Computed values

When the (3 2 -1) surface of Mo in Im-3m (unreconstructed, vicinal to (110)) is calculated with RPBE on rescaled PBEsol geometries (remark: not checked against measurements), the workfunction is 4.03 eV.

We ran rev-vdW-DF2 on the (11-21) surface of VSi2 in P6222 (outer planes as cut: VSi2/Si/VSi/VSi2 at depths of 0.0/0.3/0.4/1.8 Å) (remark: not checked against measurements) and found that its workfunction is 4.59 eV. As measured, VSi2 (P6222) has a work function of 3.2 eV (298 K).

We ran r2SCAN+rVV10 on rescaled PBEsol geometries on the (3-1-20) surface of Ru in P63/mmc (unreconstructed, terrace ending in a close pair of planes, vicinal to (10-10), lowest-energy edge termination in PBEsol, whose least coordinated atom is Ru with 7 neighbours) (remark: not checked against measurements; run without spin, though a magnetic state lies lower) and found that its workfunction is 4.56 eV. Experiment gives Ru (hcp, P63/mmc) a work function of 4.8 eV (polycrystal).

When Cu (3 0 1) in Fm-3m (off-cut from (100), not reconstructed) is calculated with LDA on rescaled PBEsol geometries (remark: not checked against measurements), the workfunction is 4.75 eV. Measurements on Cu (Fm-3m) find a work function of 4.65 eV (clean metal electrode).

We ran rev-vdW-DF2 on the (10-10) surface of NbSi2 in P6422 (outer planes as cut: Si2/Si/Nb2/Si at depths of 0.0/0.7/1.4/2.2 Å) (remark: not checked against measurements) and found that its workfunction is 4.57 eV. Experimentally, NbSi2 (P6222) has a work function of 4.2 eV.

When the (2 0 1) surface plane of iridium silicide (IrSi) in Pnma (outer planes as cut: Ir/IrSi/IrSi/Ir at depths of 0.0/0.2/1.2/1.5 Å, axes: 5.6 × 3.3 × 6.3 Å) is calculated with optB88-vdW//rev-vdW-DF2 (remark: not checked against measurements), the workfunction is 4.90 eV. Experiment gives IrSi (Pnma) a work function of 5.08 eV (photoemission in UHV).

We ran RPBE//rev-vdW-DF2 on the (1 1 1) surface plane of rhodium silicide (Rh2Si) in Pnma (outer planes as cut: Rh/Rh/Si/Si at depths of 0.0/0.2/0.8/1.0 Å, axes: 5.5 × 3.9 × 7.4 Å) (remark: not checked against measurements) and found that its workfunction is 4.23 eV.

We ran DFT (r2SCAN) on the (1 1 0) surface plane of tantalum carbide (TaC) in Fm-3m (15.8 Å thick slab, stepped cut, 4.46 × 6.31 Å surface cell) (remark: may depend on the slab's thickness; r2SCAN probably overstates the clean faces' magnetism) and found that its workfunction is 3.74 eV. Measurements on TaC (Fm-3m) find a work function of 3.8 eV.

When Co(0001) under 1.5% of biaxial tension is calculated with r2SCAN+rVV10, the workfunction is 5.02 eV.

We ran DFT (PBEsol) on the (3 3 -1) surface of RuAl in Pm-3m (unreconstructed, vicinal to (110), lowest-energy edge termination in PBEsol at midway chemical potentials, whose least coordinated atom is Al with 7 neighbours, with 0.5 more Al atoms per period than the crystal and its terraces would have) (remark: not checked against measurements) and found that its workfunction is 4.70 eV.

We ran DFT (PBEsol) on the (3 -1 1) surface of Ni-Al compound NiAl in Pm-3m (unreconstructed, vicinal to Al-ended (100), lowest-energy edge termination in PBEsol at midway chemical potentials, whose least coordinated atom is Al with 7 neighbours, with 1 fewer Al atom per period than the crystal and its terraces would have) (remark: not checked against measurements) and found that its workfunction is 4.31 eV.

When the (2 1 0) surface plane of hafnium silicide (HfSi) in Pnma (outer planes as cut: Hf2/Hf2/Si2/Si2 at depths of 0.0/0.5/0.7/2.4 Å, axes: 6.9 × 3.8 × 5.2 Å) is calculated with rev-vdW-DF2 (remark: not checked against measurements), the workfunction is 3.71 eV.

We ran DFT (PBEsol) on the (7 -1 1) surface of Rh in Fm-3m (unreconstructed, vicinal to (100)) (remark: not checked against measurements) and found that its workfunction is 5.06 eV.

When the (010) surface of ZrSi2 in Cmcm (outer planes as cut: Si2/Zr/Si/Si at depths of 0.0/2.1/2.9/4.5 Å, axes: 3.7 × 14.8 × 3.7 Å) is calculated with r2SCAN+rVV10//rev-vdW-DF2 (remark: not checked against measurements), the workfunction is 5.41 eV. Measurements on ZrSi2 (Cmcm) find a work function of 3.95 eV.

We ran r2SCAN+rVV10//rev-vdW-DF2 on the (103) surface of MoSi2 in I4/mmm (axes: 3.2 × 3.2 × 7.9 Å) (remark: not checked against measurements) and found that its workfunction is 4.65 eV. In the lab, MoSi2 (I4/mmm) shows a work function of 4.73 eV.

We ran RPBE on Ag(110) and found that its workfunction is 3.98 eV.

We ran rev-vdW-DF2 on the (1 0 2) surface plane of Al-Ti compound Al3Ti in I4/mmm (axes: 3.8 × 3.8 × 8.6 Å) (remark: not checked against measurements) and found that its workfunction is 4.16 eV.

We ran optB88-vdW//rev-vdW-DF2 on the (2 0 1) surface plane of Pd-Al compound PdAl in P2_13 (outer planes as cut: Al/Al/Al/Al at depths of 0.0/0.3/0.7/1.0 Å) (remark: not checked against measurements) and found that its workfunction is 4.27 eV.

We ran DFT (r2SCAN) on Al (1 1 1) in Fm-3m (16.1 Å slab model cut between planes separated by 2.30 Å, atomic positions optimized in a (1×1) cell) and found that its workfunction is 4.08 eV. In the lab, it shows a work function of 4.3 eV (single crystal, (111) face).

When 1/4 ML I on Ir(111) is calculated with RPBE (remark: the added element's arrangement is assumed), the workfunction is 4.12 eV.

When the (0 0 1) surface plane of rhodium silicide (RhSi) in Pnma (outer planes as cut: Si/Si/Rh/Rh at depths of 0.0/0.7/1.7/2.3 Å, axes: 5.6 × 3.1 × 6.4 Å) is calculated with rev-vdW-DF2 (remark: not checked against measurements), the workfunction is 4.85 eV.

When the (10-11) surface plane of palladium silicide (Pd2Si) in P-62m (outer planes as cut: Pd/Pd/Si/PdSi at depths of 0.0/0.5/0.7/1.2 Å) is calculated with optB88-vdW//rev-vdW-DF2 (remark: not checked against measurements), the workfunction is 4.86 eV. Measurements on Pd2Si (P-62m) find a work function of 5.1 eV (approximate mid-value of reported values).

When the (1 0 0) surface plane of molybdenum silicide (Mo5Si3) in I4/mcm (outer planes as cut: Mo2Si2/Mo2/Si2/Mo2 at depths of 0.0/0.7/1.6/2.2 Å, axes: 9.7 × 9.7 × 4.9 Å) is calculated with rev-vdW-DF2 (remark: not checked against measurements), the workfunction is 5.00 eV.

When the (011) surface of Ni2Si in Pnma (outer planes as cut: Ni2/Ni2/Ni2/Si2 at depths of 0.0/0.3/1.2/1.4 Å, axes: 5.0 × 3.7 × 7.0 Å) is calculated with r2SCAN+rVV10//rev-vdW-DF2 (remark: not checked against measurements), the workfunction is 4.86 eV. As measured, Ni2Si (Pnma) has a work function of 4.94 eV.

We ran RPBE//rev-vdW-DF2 on the (2 1 1) surface plane of molybdenum silicide (Mo3Si) in Pm-3n (outer planes as cut: Mo2/Mo2Si2/Mo2/Mo2 at depths of 0.0/0.5/1.0/2.0 Å) (remark: not checked against measurements) and found that its workfunction is 4.09 eV.

When the (3 3 1) surface plane of cobalt silicide (CoSi2) in Fm-3m (outer planes as cut: Co/Si/Si/Co at depths of 0.0/0.3/0.9/1.2 Å) is calculated with rev-vdW-DF2 (remark: not checked against measurements), the workfunction is 4.80 eV. When CoSi2 (Fm-3m) is measured, the work function is 4.62 eV (polycrystal).

We ran RPBE//rev-vdW-DF2 on the (10-11) surface plane of tantalum silicide (TaSi2) in P6_422 (outer planes as cut: TaSi/Ta/TaSi/Si at depths of 0.0/0.6/1.2/1.7 Å) (remark: not checked against measurements) and found that its workfunction is 3.92 eV. When TaSi2 (P6222) is measured, the work function is 4.71 eV (298 K).

We ran r2SCAN on r2SCAN+rVV10 geometries on bare WC(0001), ending in W and found that its workfunction is 5.11 eV.

When TiN(111), with a full layer of O in the places of the next N is calculated with RPBE (remark: an idealized termination), the workfunction is 5.61 eV.

We ran RPBE//rev-vdW-DF2 on the (1 1 1) surface plane of scandium silicide (ScSi) in Cmcm (outer planes as cut: Si/Si/Sc/Sc at depths of 0.0/1.7/1.9/2.5 Å, axes: 4.0 × 9.9 × 3.7 Å) (remark: not checked against measurements) and found that its workfunction is 4.89 eV.

We ran r2SCAN+rVV10//rev-vdW-DF2 on the (3 0 1) surface plane of cobalt silicide (CoSi) in P2_13 (outer planes as cut: Co/Si/Si/Si2 at depths of 0.0/0.3/0.4/0.6 Å) (remark: not checked against measurements) and found that its workfunction is 4.69 eV. Experimentally, CoSi (P213) has a work function of 4.87 eV (polycrystal).

When the (2 1 1) surface plane of Al-Sc compound Al3Sc in Pm-3m (outer planes as cut: AlSc/Al2/AlSc/Al2 at depths of 0.0/0.8/1.7/2.5 Å) is calculated with RPBE//rev-vdW-DF2 (remark: not checked against measurements), the workfunction is 3.78 eV.